DFT results

Ca2LaTaO6 in Pc / DFT (PBEsol) / theoretical maximum bandgap in the neighbourhood of the Fermi energy: 4.020 eV / theoretical gap between the highest occupied and lowest unoccupied levels: 4.020 eV
LiInW2O8 in C2/c, Na_Li defect, 1 of 4 replaced / HISS+SOC / theoretical maximum bandgap in the neighbourhood of the Fermi energy: 5.399 eV / theoretical gap between the highest occupied and lowest unoccupied levels: 5.399 eV
Al2WO6 in P4_2/mnm, substitutional vanadium impurity at the tungsten site, 1 of 4 replaced / HSE06 hybrid DFT / theoretical maximum bandgap in the neighbourhood of the Fermi energy: 1.855 eV / theoretical gap between the highest occupied and lowest unoccupied levels: 0.233 eV / maximum local spin moment: 0.231 μ_B
RhSbS3, Ni_Rh defect in a sheet, 1 of 8 replaced / HISS / theoretical maximum bandgap in the neighbourhood of the Fermi energy: 1.131 eV / maximum local spin moment: 1.596 μ_B
Al2CS in P-4m2, Zn_Al defect, 1 of 16 replaced / r2SCAN meta-GGA / theoretical maximum bandgap in the neighbourhood of the Fermi energy: 0.827 eV / theoretical gap between the highest occupied and lowest unoccupied levels: 0.000 eV
Ga4AlBP6 in P3m1, neutral Al_B defect, supercell of 48 atoms / r2SCANh / theoretical maximum bandgap in the neighbourhood of the Fermi energy: 1.400 eV / theoretical gap between the highest occupied and lowest unoccupied levels: 1.400 eV
BaNpP2O8 in C2/c / DFT (PBEsol) / theoretical maximum bandgap in the neighbourhood of the Fermi energy: 0.303 eV / theoretical gap between the highest occupied and lowest unoccupied levels: 0.303 eV
KTaN2 in I-42d, neutral V_K defect, supercell of 32 atoms / HSE06 hybrid DFT / theoretical maximum bandgap in the neighbourhood of the Fermi energy: 3.574 eV / theoretical gap between the highest occupied and lowest unoccupied levels: 0.000 eV [measured: undoped KTaN2 (Pbca): band gap = 2.5 eV (powder, diffuse reflectance)]
Sr4Ti3O10 in I4/mmm / PBEsol0 / theoretical maximum bandgap in the neighbourhood of the Fermi energy: 4.017 eV / theoretical gap between the highest occupied and lowest unoccupied levels: 4.017 eV [measured: Sr4Ti3O10 (I4/mmm): band gap = 3.39 eV (film, 49.3 nm, in the basal plane, ellipsometry and reflectivity)]
KTeOF3 in P2_1 / DFT (PBEsol) / theoretical maximum bandgap in the neighbourhood of the Fermi energy: 4.332 eV / theoretical gap between the highest occupied and lowest unoccupied levels: 4.332 eV
ZnCrPO5 in P-1, neutral V_O defect (site 1 of 3), supercell of 32 atoms / HSE06 hybrid DFT / theoretical maximum bandgap in the neighbourhood of the Fermi energy: 2.945 eV / theoretical gap between the highest occupied and lowest unoccupied levels: 2.945 eV / M_tot per cell: 0.000 μ_B / maximum local spin moment: 2.628 μ_B
Cs2CaCl2I2 in I4/mmm / DD-r2SCANH / theoretical maximum bandgap in the neighbourhood of the Fermi energy: 7.016 eV / theoretical gap between the highest occupied and lowest unoccupied levels: 7.016 eV
CdZnSeTe in I2_12_12_1 / r2SCAN+SOC / theoretical maximum bandgap in the neighbourhood of the Fermi energy: 1.041 eV / theoretical gap between the highest occupied and lowest unoccupied levels: 1.041 eV
MgMn2O4 in Fddd, Pt_Mn defect, 1 of 8 replaced / GW (G0W0@r2SCAN) / theoretical maximum bandgap in the neighbourhood of the Fermi energy: 2.292 eV / theoretical gap between the highest occupied and lowest unoccupied levels: 2.292 eV
Fe2Te3Se in Pm, Ru_Fe defect (next to 2 Se and 4 Te), 1 of 8 replaced / HSE06 hybrid DFT / theoretical maximum bandgap in the neighbourhood of the Fermi energy: 1.241 eV / theoretical gap between the highest occupied and lowest unoccupied levels: 1.241 eV
Si3C in R3 / DFT (PBEsol) / theoretical maximum bandgap in the neighbourhood of the Fermi energy: 0.490 eV / theoretical gap between the highest occupied and lowest unoccupied levels: 0.490 eV